PdSe2Cl6 (C2/c): theory against experiment

### Volume
| source | value | notes |
|---|---|---|
| r2SCAN+rVV10 | 26.25 Å³/atom | calculated |
| lab | 26.91 Å³/atom | diffraction |